formula & symmetry & case & theory & mean atomic volume [A^3/atom] & experiment \\
\hline
2H-SnS2 & P-3m1 & +1% biaxial strain in the (0001) plane & PET-OMAD-S+D3(BJ) (machine-learned potential) & 21.2 & - \\
omega-phase Ti & - & +1% uniaxial strain along [11-20] & spline MEAM (force field) & 17.3 & unstrained Ti (P63/mmc): volume = 17.66 Å³/atom (diffraction) \\
Ag & - & - & GFN1-xTB (tight binding) & 18.9 & volume = 16.87 Å³/atom (diffraction) \\
PbZrO3 & P4mm & -1.5% biaxial strain in the (001) plane & PBE & 14.9 & unstrained PbZrO3 (Pbam): volume = 14.25 Å³/atom (300 K, diffraction) \\